Computed values

Crystal & Symmetry & System & Functional & Remark & Result & experimental value \\
\hline
Ag1 Au1 In1 Pd1 & No. 119 & (100) plane strained biaxially by -3.6% & HSE06 & - & mean density of states in a window of roughly ±0.2 eV centred on EF 0.279 states/eV per atom; avg. Fermi velocity vF 12.79 10⁵ m/s; E_strain 19.77 meV/atom; direction-averaged in-plane stress σip (positive for tension) -5.902 GPa & - \\
Be2 Li2 P1 Sb1 & No. 99 & - & HSEsol & - & average volume per atom 15.1 Å³/atom & - \\
SrMg3O4 & Pm-3m & - & vdW-DF-C09 & - & ΔEf -2.68 eV/atom & - \\
Co1 Dy1 Si3 & No. 107 & - & HSE06 & - & calculated band gap 0.00 eV & - \\
Al1 As1 In1 P1 & No. 115 & - & r²SCAN+D3(BJ) & - & ΔEf -0.50 eV/atom & - \\
PtRu3 & Pm-3m & on the lattice of PtCu3 & PBEsol & - & λ 0.418; 300 K electron mean free path 9.092 nm & - \\
Cd2 Pb2 S1 Se3 & No. 6 & - & r2SCAN & - & average volume per atom 25.3 Å³/atom & - \\
Cd2 Pb1 Se2 Te2 Zn1 & No. 8 & - & PBEsol & - & ΔEf -0.40 eV/atom & - \\
Ge1 Si1 & No. 156 & at a pressure of 6 GPa & PET-OMAD-S (machine-learned potential) & without LO-TO splitting & highest Γ-point phonon frequency 431 cm⁻¹ & Si0.5Ge0.5 (diamond-type random alloy, Fd-3m): highest zone-centre phonon 490 cm⁻¹ (film, 300 K, Raman scattering) \\
Cu1 Ru2 Sc3 & No. 123 & - & HSE06 & - & mean density of states in a window of roughly ±0.2 eV centred on EF 0.490 states/eV per atom & - \\
Mg2 Pd3 Sb1 & No. 164 & (0001) plane strained biaxially by +2.4% & HSE06 & - & mean density of states in a window of roughly ±0.2 eV centred on EF 0.302 states/eV per atom; direction-averaged in-plane stress σip (positive for tension) 3.966 GPa & - \\
α-cristobalite germanium oxide & No. 92 & - & HSE06 & - & calculated band gap 5.50 eV & GeO2 (rutile, P42/mnm): band gap 4.68 eV (10 K, optical absorption) \\